DFT results

Formula, Symmetry, System, Theory, Remark, Result, experiment
YPdSn intermetallic, #189, -, vdW-DF-cx, -, ΔHf -0.97 eV atom⁻¹, -
ScIrRh6 intermetallic, #225, -, r2SCAN+SOC, -, V/N 14.2 A^3/atom, -
Al2 Na2 O1 Se3, #5, -, r2SCAN+D4, -, hole effective mass (harmonic mean over directions) 1.148 m_0, -
Cd3 Pb1 S2 Se2, #5, -, r2SCAN, doubtful, conduction-band effective mass 0.59 m_0, -
Pb2GaNbO6 (lead gallium niobium oxide), #123, -, r2SCAN, -, hole effective mass (harmonic mean over directions) 0.509 m_0, -
Br5 Cl1 Ge2 Sr1, #8, -, HSE06, -, conduction-band effective mass 0.65 m_0, -
Ga3 S3 Se1 Te2 Tl3, #157, -, HSEsol+SOC, doubtful: the gap is so narrow that the bands may be crossed or inverted, calculated minimum direct band gap 0.103 eV, -
S1 Se1 Si1, #46, -1% biaxial strain in the (010) plane, PET-OMAD-S+D3(BJ) (machine-learned potential), doubtful: it relaxed to a cell whose proportions differ from the given one's by over 8%, V/N 23.5 A^3/atom, -
Ca3MgPBiI2, Pm, -, PET-MAD-S 1.6+D3(BJ) (machine-learned potential), without LO-TO splitting, highest optical phonon frequency at Γ 298 cm^-1, -
C1 Si7, #6, -, PBEsol, -, V/N 17.1 A^3/atom, -
r-boron nitride, #160, +1% biaxial strain in the (0001) plane, HSE06, -, calculated minimum direct band gap 6.023 eV, "BN (hexagonal (h-BN), P63/mmc): smallest direct gap 6.4 eV (film, 300 K, photocurrent spectroscopy)"
Cu2 Ge1 O3, #9, -, MACE-MPA-0+D3(BJ) (machine-learned potential), -, bulk elastic modulus 70 GPa, -
BaPt4Cd, F-43m, +2% biaxial strain in the (001) plane, HSE06, without LO-TO splitting, highest optical phonon frequency at Γ 190 cm^-1, -
Ru3Ti2Al, P-3m1, -, r2SCAN, -, calculated density 8.399 g/cm^3; nearest-neighbor distance averaged over all atoms 2.583 Å; length of lattice vector a 4.322 Å; cell length c 5.205 Å; average distance from Al to its 8 nearest neighbors 2.640 Å; average distance from Ti to its 8 nearest neighbors 2.629 Å, -
Al2 N1 P1, #156, -, PBEsol, without LO-TO splitting, highest optical phonon frequency at Γ 723 cm^-1, -
Cs2 S2 Te1, #36, -, PBEsol, -, isotropic aggregate VS 1.477 km/s; Debye temperature from elastic constants 150.4 K, -
In1 S1 Sb1 Se2, #156, -, LDA, -, hole effective mass (harmonic mean over directions) 0.473 m_0; Hill-averaged shear modulus GH 17.62 GPa; modulus of elasticity (Hill average) 46.20 GPa; stiffness matrix element C11 92.82 GPa; stiffness matrix element C12 35.90 GPa, -
Cd1 Pb4 Se2 Te3, #12, -, mBJ, doubtful, hole effective mass (harmonic mean over directions) 0.253 m_0, -
Ge1 O4 Ti1, #88, -, HSE06, -, calculated electronic band gap 4.37 eV, -
Pt2Cu3 intermetallic, #12, -, PBEsol, -, DOS within ~0.2 eV of EF 0.566 states/eV per atom; Hill-averaged shear modulus GH 57.17 GPa; modulus of elasticity (Hill average) 157.4 GPa; isotropically averaged Drude plasma energy 4.986 eV; (ρλ)_avg over directions 11.06 10⁻¹⁶ Ω m²; Poisson's ratio (Voigt–Reuss–Hill average) 0.377, -
MoAl5 intermetallic, #189, -, MACE-MPA-0 (machine-learned potential), -, stiffness matrix element C44 37.42 GPa; Poisson's ratio (Voigt–Reuss–Hill average) 0.313; isotropic aggregate VP 6.944 km/s; isotropic aggregate VS 3.623 km/s; Debye temperature from elastic constants 485.8 K, -
As1 Ga3 P2, #119, -3% biaxial strain in the (001) plane, r2SCAN, -, lowest zone-centre optic mode frequency (negative when imaginary) 84.95 cm^-1, -
HfZrC, Pmn21, -, HSE03, -, calculated electronic band gap 0.00 eV, -
Ba2CuAl, R3m, -, r2SCAN, -, DOS within ~0.2 eV of EF 0.797 states/eV per atom; mean carrier speed at the Fermi energy 2.894 10⁵ m/s; isotropically averaged Drude plasma energy 2.083 eV; ωp (basal plane) 2.413 eV; c-axis unscreened plasma energy 1.171 eV; (ρλ)_avg over directions 43.92 10⁻¹⁶ Ω m², -